Crystal  Space group  Case  Functional  Result  measured
stannite-type ZnCu2SiTe4  -  -  GGA-PBEsol  calculated direct band gap 0.255 eV  band gap 1.47 eV (tetragonal)
TaCsAs2O8  C2/m  -  HSE06 hybrid DFT  calculated direct band gap 5.065 eV  -
LaLuO3  P3m1  +1.6% biaxial strain in the (11-20) plane, other dimensions held  GGA-PBEsol  calculated direct band gap 4.236 eV  LaLuO3 (Pnma): optical gap 5.6 eV (at an unstated temperature, on a single crystal)
Al5InAs4P2  P3m1  -  DD-r2SCANH  calculated direct band gap 2.653 eV; median optical transition energy 5.410 eV  -
InLaSr2Te4  P2/m  -  HSE06 hybrid DFT  calculated direct band gap 1.090 eV  -
AlGeTaO6  P4_2nm  -  BEEF-vdW  calculated direct band gap 2.247 eV  -
Al2Ga3P4As  R3m  (0001) plane strained biaxially by +0.5%  TPSS  calculated direct band gap 1.498 eV  -
C6H14Se5  C2  at 3 GPa  r2SCAN+D3(BJ)  calculated direct band gap 3.210 eV  -
PbCs2F6  Fm-3m  -  evGW@r2SCAN  calculated direct band gap 8.663 eV  -
β-acetonitrile (C2H3N)  Cmc21  at 2 GPa  HSE12  calculated direct band gap 8.543 eV; harmonic mean of the directional hole effective masses 1.496 m_e  -
Pb2AlNbO6  Fm-3m  -  HSE06 hybrid DFT  calculated direct band gap 3.760 eV; harmonic mean of the directional hole effective masses 0.424 m_e  -
In5P4Sb  I-4m2  under uniaxial strain of +0.75% in the [001] direction  PBE0  calculated direct band gap 1.263 eV  -